First-principles data

Q: What does HISS+SOC give for the (100) surface of tetragonal Pt2CuGa (I4/mmm) (thickness t = 6.0 Å)?
A: The computed band gap is 0.00 eV.

Q: What does optB88-vdW give for tetragonal TiPtPd2 (P4/mmm)?
A: The computed band gap is 0.00 eV.

Task: estimate the B3PW91 result for Mg3ZnO4 (Cmmm).
Answer: computed band gap 5.51 eV

Q: What does HISS give for an isolated sheet of rhombohedral GeI2 (R-3m) (3L)?
A: The computed band gap is 2.94 eV.
Measurements on bulk GeI2 (P-3m1) find a band gap of 2.59 eV (optical measurement).

Task: estimate the hybrid DFT (HSE06) result for the (110) surface of tetragonal Pd2Ag2Al (I4/mmm) (thickness t = 8.2 Å).
Answer: computed band gap 0.00 eV

Task: estimate the r2SCAN+D3(BJ) result for monoclinic Sb7PS12 (Pm).
Answer: computed band gap 0.83 eV

Task: estimate the DFT (r2SCAN) result for the (001) surface of Cd4HgO5 (I4/m) (9.4 Å film).
Answer: computed band gap 0.00 eV

Task: estimate the hybrid DFT (HSE06) result for the (100) surface of tetragonal Ti2PtSi2 (P4/mbm) (thickness t = 12.4 Å).
Answer: computed band gap 0.00 eV

Q: What does HSE12 give for the (311) surface of cubic PtIn2 (Fm-3m) (thickness t = 5.8 Å)?
A: The computed band gap is 0.00 eV.

Task: estimate the hybrid DFT (HSE06) result for monoclinic TaMo10 (C2/m).
Answer: computed band gap 0.00 eV

Q: What does HISS+SOC give for the (100) surface of tetragonal MgHfBi (P4/nmm) (thickness t = 6.5 Å)?
A: The computed band gap is 0.00 eV.

Q: What does HISS give for the (110) surface of cubic TiRuRhIn (F-43m) (thickness t = 8.8 Å)?
A: The computed band gap is 0.00 eV.

Task: estimate the DFT (r2SCAN) result for tetragonal La2Si2O7 (P43212) (remark: doubtful: two programs disagree under PBEsol).
Answer: computed band gap 5.02 eV

Q: What does DFT (LDA) give for tetragonal LiTiPtGa (P4/nmm)?
A: The computed band gap is 0.00 eV.

Q: What does HSE06+D3 give for trigonal ZrSn2S6 (P-31m)?
A: The computed band gap is 1.62 eV.

Task: estimate the hybrid DFT (HSE06) result for the (11-20) surface of trigonal Hg2ZnTe3 (P3m1) (thickness t = 9.0 Å).
Answer: computed band gap 1.61 eV

Task: estimate the sX-LDA result for the (11-20) surface of rhombohedral B2PSb (R3m) (thickness t = 5.2 Å).
Answer: computed band gap 0.00 eV

Q: What does hybrid DFT (HSE06) give for the (001) surface of orthorhombic MnNiGe (Pnma) (thickness t = 14.0 Å)?
A: The computed band gap is 0.00 eV.

Q: What does hybrid DFT (HSE06) give for the (110) surface of Fe3PtPd2 (Pmmm) (6.5 Å film)?
A: The computed band gap is 0.00 eV.

Q: What does hybrid DFT (HSE06) give for a (001) surface slab of Fe2Pd8Au (about 12 Å thick, orientation given in the ordered crystal's axes, with nickel in place of the outermost palladium)?
A: The computed band gap is 0.00 eV.

Q: What does BLYP give for tetragonal Hf5In3 (P4/mmm)?
A: The computed band gap is 0.00 eV.

Q: What does hybrid DFT (HSE06) give for SrIn2SnO6 (R-3)?
A: The computed band gap is 3.94 eV.

Q: What does hybrid DFT (HSE06) give for the (100) surface of tetragonal MgPt5Pd2 (I4/mmm) (thickness t = 7.8 Å)?
A: The computed band gap is 0.00 eV.

Q: What does hybrid DFT (HSE06) give for cubic RaPo (Fm-3m)?
A: The computed band gap is 2.19 eV.

Q: What does HISS give for orthorhombic FeSc2Ge2 (Immm)?
A: The computed band gap is 0.00 eV.

Task: estimate the HISS+SOC result for orthorhombic In2HfO5 (Cmcm).
Answer: computed band gap 4.97 eV

Task: estimate the hybrid DFT (HSE06) result for the (001) surface of Ta4In (I4/m) (5.2 Å film).
Answer: computed band gap 0.00 eV

Task: estimate the hybrid DFT (HSE06) result for the (11-20) surface of rhombohedral NdAlH6 (R-3m) (thickness t = 6.3 Å).
Answer: computed band gap 3.36 eV

Q: What does r2SCAN+rVV10 give for alpha-TeVO4 (P21/c)?
A: The computed band gap is 0.92 eV.

Task: estimate the PBEsol+DMFT result for tetragonal CoCuSn4 (P4/mmm).
Answer: computed band gap 0.00 eV

Q: What does HSE12s give for the (100) surface of tetragonal Ba2Y2Bi2S (I4/mmm) (thickness t = 12.9 Å)?
A: The computed band gap is 0.00 eV.

Task: estimate the PBEsol+DMFT result for rhombohedral Rh4Ni (R-3m).
Answer: computed band gap 0.00 eV